DFT results

Crystal; Symmetry; Method; Atomic volume [Å³/atom]; experimental value
ordered Zr0.5Ti0.5Si2; P2/c, #13; PET-MAD-S 1.6 (machine-learned potential); 15.3; -
2H-AlP; -; PET-OMAD-S (machine-learned potential); 20.5; -
CGeSi6; Cm, #8; r²SCAN; 18.1; -
Al2CoRu; P4/mmm, #123; GGA-PBEsol; 12.3; -
AlAs2Ga2P; P3m1, #156; GGA-PBEsol; 22.2; -
AgGaTe2; I-42d, #122; PET-OMat-S (machine-learned potential); 31.7; volume 29.51 Å³/atom (diffraction)
CoNiGeSi; Pmm2; GGA-PBEsol; 11.9; -
Mg2Si; Fm-3m, #225; GGA-PBE; 21.4; volume 21.22 Å³/atom (diffraction)
AlAsBiIn; R3m, #160; r2SCAN+D3(BJ); 29.8; -
Ge2Sb2Se5; P-3m1; r2SCAN+rVV10; 24.9; -
BiSbBr6; R3; optB88-vdW; 35.4; -
CoO2Pd delafossite; -; GGA-PBE; 10.6; -